DFT results

crystal	space group	case	functional	computed largest eigenvalue gap in the neighborhood of the Fermi level [eV]	computed occupied-unoccupied gap [eV]	observed
r-boron nitride	-	H_i[0], 64-atom simulation cell	rVV10	3.318	0.054	undoped BN (3-layer polytype, R3m): optical gap = 5.95 eV (8 K, micro-photoluminescence)
monoclinic Al2Ga6AsSb7	Cm, #8	Sn_Sb (site 2 of 7), 7.14% Sn doping	hybrid DFT (HSE06)	0.508	0.000	-
Ga6AsSb5	R3	-	hybrid DFT (HSE06)	0.501	0.501	-
cubic AlGa6InN8	F-43m, #216	Vac_N[0] (next to 3 Ga and 1 In), 32-atom simulation cell	hybrid DFT (HSE06)	2.000	0.000	-